Crystal, Space group, System, experimental value, Functional, Remark, Result
Ba3MnNbO7, "Aea2, #41", -, -, PBE+U, -, lattice constant a 5.797 Å; lattice constant b 5.797 Å; lattice constant c 21.92 Å
Er4Co3Ga16, "P4/mmm, #123", -, -, DFT (PBE), -, lattice constant a 6.006 Å; lattice constant c 11.06 Å
MgCd2ZnO4, Pm, +3% uniaxial strain along [001], -, DFT (PBEsol), -, lattice constant a 5.098 Å; lattice constant b 3.405 Å; lattice constant c 6.314 Å; density 5.735 g/cm³; mean distance to the nearest neighbour 2.031 Å; shortest distance from Mg to its first shell of neighbours 1.973 Å
TaV, "Cmmm, #65", -, -, DFT (PBE), -, lattice constant a 3.220 Å; lattice constant b 4.601 Å; lattice constant c 4.340 Å; density 11.98 g/cm³; mean distance to the nearest neighbour 2.702 Å
NiPS3, "C2/m, #12", -0.75% biaxial strain in the (001) plane, "NiPS3 (monoclinic layered, C2/m): a = 5.815, b = 10.087, c = 6.627 Å (powder XRD, on the paper's own axes)", rVV10, -, lattice constant a 5.829 Å; lattice constant b 10.10 Å; lattice constant c 6.639 Å; density 3.301 g/cm³; mean distance to the nearest neighbour 2.138 Å; shortest distance from Ni to its first shell of neighbours 2.456 Å
Sb2Se2Te, -, sheet, -, r2SCAN meta-GGA, -, lattice constant a 4.123 Å; mean distance to the nearest neighbour 2.880 Å; height between the outermost atoms 7.133 Å; shortest distance from Sb to its first shell of neighbours 2.810 Å; longest distance from Sb to its first shell of neighbours 3.157 Å
CrMoO6, P4/mmm, at 7.5 GPa, -, DFT (PBEsol), doubtful, lattice constant a 3.667 Å; lattice constant c 7.274 Å; density 4.141 g/cm³; mean distance to the nearest neighbour 1.807 Å; mean distance from the Cr site to its 6 nearest neighbours 1.810 Å
WS2, P63/mmc, +1.5% biaxial strain in the (0001) plane, "unstrained WS2 (tungstenite, P63/mmc): a = 3.154, c = 12.362 Å; unstrained WS2 (tungstenite, hexagonal, P63/mmc): density = 7.5 g/cm³ (283 K)", PBE+D3(BJ), -, lattice constant a 3.201 Å; lattice constant c 12.07 Å; density 7.687 g/cm³; mean distance to the nearest neighbour 2.417 Å; shortest distance from W to its first shell of neighbours 2.417 Å; longest distance from W to its first shell of neighbours 2.417 Å
W3Mo, P2/m, -, -, DFT (PBEsol), -, lattice constant a 2.725 Å; lattice constant b 4.456 Å; lattice constant c 5.220 Å; density 17.23 g/cm³; mean distance to the nearest neighbour 2.724 Å
Na2TaNbO6, "R-3, #148", -2% uniaxial strain along [0001], -, DFT (PBE), -, lattice constant a 5.578 Å; lattice constant c 13.45 Å; density 5.718 g/cm³; mean distance to the nearest neighbour 2.082 Å; shortest distance from Ta to its first shell of neighbours 1.992 Å; longest distance from Ta to its first shell of neighbours 1.992 Å
GeSe, -, "atomically thin sheet, +1.5% uniaxial strain along a shortest lattice vector", -, DFT (PBEsol), -, lattice constant a 4.001 Å; lattice constant b 4.010 Å; mean distance to the nearest neighbour 2.502 Å; height between the outermost atoms 2.651 Å; shortest distance from Se to its first shell of neighbours 2.502 Å; longest distance from Se to its first shell of neighbours 2.690 Å
MoNbTi2O8, "C2/m, #12", -3% biaxial strain in the (010) plane, -, DFT (PBEsol), -, lattice constant a 9.159 Å; lattice constant b 6.050 Å; lattice constant c 4.581 Å; density 5.399 g/cm³; mean distance to the nearest neighbour 1.951 Å; shortest distance from O to its first shell of neighbours 1.947 Å
V6PtPd, "P4/mmm, #123", -0.5% biaxial strain in the (001) plane, -, DFT (PBE), -, lattice constant a 4.138 Å; lattice constant c 6.482 Å; density 9.085 g/cm³; mean distance to the nearest neighbour 2.627 Å; shortest distance from Pd to its first shell of neighbours 2.629 Å; longest distance from Pd to its first shell of neighbours 3.241 Å
SnSb, "P4/mmm, #123", +1.5% uniaxial strain along [110], "unstrained SnSb (B1, Fm-3m): density = 6.94 g/cm³", DFT (PBE), -, lattice constant a 3.090 Å; lattice constant c 6.226 Å; density 6.721 g/cm³; mean distance to the nearest neighbour 3.090 Å; shortest distance from Sb to its first shell of neighbours 3.090 Å; longest distance from Sb to its first shell of neighbours 3.113 Å
K2InMnF6, "Fm-3m, #225", -, -, PBE+U, -, lattice constant a 8.837 Å
WMoSi2C4, "P3m1, #156", -1% biaxial strain in the (0001) plane, -, DFT (PBEsol), -, lattice constant a 3.060 Å; lattice constant c 11.09 Å; density 7.092 g/cm³; mean distance to the nearest neighbour 1.911 Å; shortest distance from W to its first shell of neighbours 2.005 Å; longest distance from W to its first shell of neighbours 2.097 Å
WMoN2, "P-6m2, #187", -2% biaxial strain in the (0001) plane, -, DFT (PBE), -, lattice constant a 2.815 Å; lattice constant c 5.852 Å; density 12.73 g/cm³; mean distance to the nearest neighbour 2.169 Å; shortest distance from W to its first shell of neighbours 2.152 Å; longest distance from W to its first shell of neighbours 2.152 Å
Zn5S3SeTe, "R3m, #160", -1.2% biaxial strain in the (0001) plane, -, DFT (PBE), -, lattice constant a 3.948 Å; lattice constant c 49.44 Å; density 4.699 g/cm³; mean distance to the nearest neighbour 2.393 Å; shortest distance from Zn to its first shell of neighbours 2.335 Å; longest distance from Zn to its first shell of neighbours 2.658 Å
AuTlSeTe, "P3m1, #156", at 2 GPa, -, DFT (PBE), -, lattice constant a 4.428 Å; lattice constant c 7.318 Å; density 8.122 g/cm³; mean distance to the nearest neighbour 2.678 Å; mean distance from the Tl site to its 4 nearest neighbours 2.874 Å
CdGeSb2Te5, "P3m1, #156", +1% biaxial strain in the (0001) plane, -, rev-vdW-DF2, -, lattice constant a 4.363 Å; lattice constant c 16.69 Å; density 6.435 g/cm³; mean distance to the nearest neighbour 3.026 Å; shortest distance from Cd to its first shell of neighbours 3.037 Å; longest distance from Cd to its first shell of neighbours 3.047 Å
CrWO5, "P4/n, #85", -, -, PBE+U, -, lattice constant a 6.985 Å; lattice constant c 3.729 Å
clinoenstatite-type MgGeO3, -, +1.2% uniaxial strain along [001], "MgGeO3 (C2/c): a = 9.604, b = 8.937, c = 5.16 Å (298 K, X-ray powder diffraction, on the paper's own axes); unstrained MgGeO3 (ilmenite, R-3): density = 4.97 g/cm³", DFT (PBEsol), -, lattice constant a 9.591 Å; lattice constant b 8.902 Å; lattice constant c 5.234 Å; density 4.387 g/cm³; longest distance from Ge to its first shell of neighbours 1.823 Å; mean transverse strain -0.283 %
La2ScLuO6, "Pm, #6", +1% uniaxial strain along [001], -, DFT (PBE), -, lattice constant a 6.142 Å; lattice constant b 3.859 Å; lattice constant c 6.277 Å; density 6.655 g/cm³; mean distance to the nearest neighbour 2.200 Å; shortest distance from Sc to its first shell of neighbours 2.010 Å
CoPd, Pm-3m, -, -, DFT (PBEsol), -, lattice constant a 2.951 Å; density 10.69 g/cm³; mean distance to the nearest neighbour 2.555 Å
SiSn, "P-3m1, #164", -, -, DFT (PBE), -, lattice constant a 4.209 Å; lattice constant c 7.187 Å; density 4.422 g/cm³; mean distance to the nearest neighbour 2.568 Å; shortest distance from Sn to another atom 2.624 Å
GdCo3Si2, "Imma, #74", -, -, PBE+U, -, lattice constant a 6.872 Å; lattice constant b 9.119 Å; lattice constant c 5.273 Å
Mn6Rh2Zn5, "I-42m, #121", -, -, DFT (PBE), -, lattice constant a 8.901 Å; lattice constant c 9.286 Å
Pr2Co15Al2, "R-3m, #166", -, -, DFT (PBE), -, lattice constant a 8.422 Å; lattice constant c 12.33 Å
tetragonal Ruddlesden-Popper Sr3Hf2O7, -, +2% uniaxial strain along [110], -, DFT (PBEsol), -, lattice constant a 4.111 Å; lattice constant c 20.71 Å; density 6.944 g/cm³; mean distance to the nearest neighbour 2.178 Å; shortest distance from Hf to its first shell of neighbours 2.052 Å; longest distance from Hf to its first shell of neighbours 2.066 Å
CuZn3Sn2, "Pmm2, #25", +1% biaxial strain in the (100) plane, -, DFT (PBEsol), -, lattice constant a 2.886 Å; lattice constant b 6.318 Å; lattice constant c 6.219 Å; density 7.280 g/cm³; mean distance to the nearest neighbour 2.590 Å; shortest distance from Cu to its first shell of neighbours 2.439 Å
K8LiAlP4, C2/m, -, -, DFT (PBE), -, lattice constant a 18.25 Å; lattice constant b 5.696 Å; lattice constant c 9.916 Å; density 1.538 g/cm³; mean distance to the nearest neighbour 2.837 Å; β of the conventional cell 99.76 °
NbWMo2S8, "Pmm2, #25", -, -, PBE+D3(BJ), -, lattice constant a 3.191 Å; lattice constant b 11.93 Å; lattice constant c 5.532 Å; density 5.719 g/cm³; mean distance to the nearest neighbour 2.408 Å; shortest distance from S to its first shell of neighbours 2.404 Å